Calculated properties

formula; space group; system; functional; remark; result; experiment
SrBiO2Cl; Cmcm; (010) surface; r²SCAN+rVV10; -; "electron affinity calculated with the slab's functional 2.32 eV; E_vac − E_VBM (slab's XC functional) 6.17 eV"; -
thallium samarium indium selenide Tl₈Sm₇InSe₁₆; #10; ISPIN = 1; r²SCAN+rVV10; -; average volume per atom 29 Å³/atom; -
L11 PtCu; #166; -; r2SCAN meta-GGA; -; total magnetic moment per atom 0.0 μB/atom; -
Y2Rh; I4/mcm; (211) surface; DFT (PBE); -; work function φ 2.9 eV; -
(0001) 2H-CdI₂ surface; -; -; r²SCAN+D4; -; ionization potential 6.6 eV; -
zinc gallium sulfide Zn₂Ga₂S₅; #81; -; an optimally tuned hybrid with spin-orbit coupling; -; calculated band gap Eg 3.8 eV; -
ThIrTe; P4/nmm; (001) surface; r²SCAN+rVV10; -; surface energy γ 0.3 J/m2; -
312 MAX phase Ti₃SnC₂; -; -; r2SCAN meta-GGA; -; calculated band gap Eg 0.0 eV; -
Ni-Sn-Bi compound Ni₄SnBi; #139; (001)-oriented surface, ISPIN = 1; r2SCAN meta-GGA; -; work function φ 4.3 eV; -
(311) rock-salt HgTe surface; #225; -; DFT (PBE); -; surface energy γ 0.1 J/m2; -
Au in Cu at 350 °C and +0.6 GPa; -; -; LDA; positive pressure is hydrostatic tension; "relaxation volume V_rel of the solute atom 6.80 Å^3; attempt frequency 2.70 THz; Arrhenius activation energy of the solute diffusivity 2.08 eV; log base 10 of the solute diffusivity in square centimeters per second -19.09"; -
CdCl2; P-3m1; -; r²SCAN+rVV10; -; average volume per atom 25 Å³/atom; CdCl2 (R-3m): volume = 24.94 Å³/atom (diffraction)
Cs₆AcSc(AsO₄)₄; #12; -; r2SCAN meta-GGA; -; "density ρ 5.02 g/cm3; crystal binding energy relative to isolated atoms 4.62 eV/atom"; -
lithium manganese oxide LiMnO₂; #59; -; r²SCAN+U; -; total magnetic moment per atom 0.0 μB/atom; -
lanthanum cobalt germanide LaCo₂Ge₂; #139; (001)-oriented surface; RPBE; -; adsorption energy of atomic carbon at the GGA-RPBE level 3.23 eV; -
Ba2Pd6Sb; C2/m; -; r2SCAN meta-GGA; -; bulk modulus 87 GPa; -